compound  symmetry  system  theory  remark  result  experiment
VCrB4  Pmmm  -  r2SCAN+SOC  -  net magnetic moment 0.27 μB/atom  -
ScTi2N2  Immm  -  PBEsol  -  lowest optical phonon at the zone centre (negative if imaginary) 239.2 cm⁻¹; electron-phonon coupling constant λ 0.354; electrons' mean free path at 300 K 6.460 nm  -
SrAuZnSi2  I-4m2  -  SCAN  -  volume 18.8 Å³/atom  -
Cu4Ni  C2/m  fixed Cu4Al cell  PBEsol  -  density of states within about 0.2 eV of the Fermi level 0.463 states/eV per atom; Drude plasma energy (mean over directions) 6.344 eV; resistivity times mean free path, ρλ (mean over directions) 7.895 10⁻¹⁶ Ω m²  -
InAlTe3  Cmc21  -  HSE06+D3(BJ)  -  bulk modulus 35 GPa  -
Cd2PAt  I-42d  -  PBEsol  -  formation energy -0.26 eV/atom  -
Sr6PbO8  Fm-3m  -  PBEsol  -  lowest optical phonon at the zone centre (negative if imaginary) 71.60 cm⁻¹; mean electronic relative permittivity 3.884; long-wavelength refractive index (mean over directions) 1.971; birefringence (extraordinary less ordinary index) 0.000  -
LiGaC  F-43m  -  PET-OMat-S (machine-learned potential)  -  bulk modulus 117 GPa  -
TlIn3P2Bi2  C2  -  PBEsol  -  computed band gap 0.00 eV  -
NaCl-type GaTe  -  -  rVV10  without LO-TO splitting  highest zone-center phonon frequency 62 cm-1  GaTe (monoclinic layered, C2/m): highest zone-centre phonon 283 cm⁻¹ (single crystal, 300 K, micro-Raman)
Li3N  Pm-3m  uniaxial strain ε = +1.5% along [001]  PBEsol  without LO-TO splitting  highest zone-center phonon frequency 688 cm-1  -
TiNbMo6  P4/mmm  -  PET-OMat-S (machine-learned potential)  without LO-TO splitting  highest zone-center phonon frequency 284 cm-1  -
GeSnO4  P2/c  -  PET-OMAD-S (machine-learned potential)  -  shear modulus (Hill average) 97.51 GPa; Young's modulus (Hill average) 252.4 GPa; Poisson's ratio (Hill average) 0.294; longitudinal speed of sound in a polycrystal 7.053 km/s; transverse speed of sound in a polycrystal 3.810 km/s; elastic Debye temperature 577.8 K  -
Sn2CGe  P63mc  -3.6% biaxial strain in the (10-10) plane, other dimensions held  PET-OMat-S (machine-learned potential)  -  lowest optical phonon at the zone centre (negative if imaginary) 37.53 cm⁻¹  -
HfSiO4  I41/amd  ε_biax = +2% in the (110) plane, all other strains zero  PBEsol  without LO-TO splitting  highest zone-center phonon frequency 949 cm-1  unstrained HfSiO4 (I41/amd): highest zone-centre phonon 1022 cm⁻¹ (powder, Raman spectroscopy)
CsRb2KH4  P4/mmm  -  r2SCAN+D3(BJ)  -  volume 27.0 Å³/atom  -